* CdCl2-type NiCl2 (R-3m): HSE06+D3 (remark: D3 may have made this false) volume 19.6 Å^3/atom; vs measured: volume 20.31 Å³/atom (diffraction)
* C15 V2Hf (Fd-3m): revTPSS volume 15.8 Å^3/atom; vs measured: volume 16.54 Å³/atom (diffraction)
* 1T-platinum(IV) sulfide: optB88-vdW volume 19.0 Å^3/atom; vs measured: volume 18.26 Å³/atom (diffraction)
* argutite (germanium oxide): PBE volume 9.8 Å^3/atom; vs measured: volume 9.20 Å³/atom (diffraction)
* gadolinium gallium garnet (Gd3Ga5O12): LDA volume 11.4 Å^3/atom; vs measured: volume 11.87 Å³/atom (diffraction)
* Cs3As (caesium arsenide) (P6_3cm): PBEsol volume 45.2 Å^3/atom; vs measured: volume 46.77 Å³/atom (293 K, diffraction)
* hexagonal magnesium diboride: r²SCANh volume 9.5 Å^3/atom; vs measured: volume 9.68 Å³/atom (diffraction)
* sodium beta-alumina (NaAl11O17): HSEsol volume 10.4 Å^3/atom; vs measured: volume 10.53 Å³/atom (diffraction)